First-principles data

In3SbBi2 [P3m1, No. 156] | PBEsol | cell length a 4.702 Å | cell length c 11.53 Å
CoPtNiAl3 [Amm2, No. 38] | PBEsol | cell length a 2.997 Å | cell parameter along the b axis 4.101 Å | cell length c 12.24 Å | density 8.691 g/cc | average nearest-neighbour interatomic distance 2.485 Å | smallest interatomic separation 2.459 Å
HfS3 [P2_1/m, No. 11] | r2SCAN+D3(BJ) | cell length a 5.087 Å | cell parameter along the b axis 3.584 Å | cell length c 8.950 Å | density 5.636 g/cc | average nearest-neighbour interatomic distance 2.321 Å | conventional unit-cell parameter β 97.34 degrees; vs observed: a = 5.114, b = 3.608, c = 8.974 Å (monoclinic ZrSe3-type, powder XRD, on the paper's own axes), density = 5.7 g/cm³
K2LiAgS2 [P-4m2], Rb substituting for K, 1 in 8 | PBE | cell length a 4.379 Å | cell length c 7.393 Å | mean dopant-site bond length (CN = 9) 3.361 Å | atomic volume change ΔΩ/Ω_0 1.225 %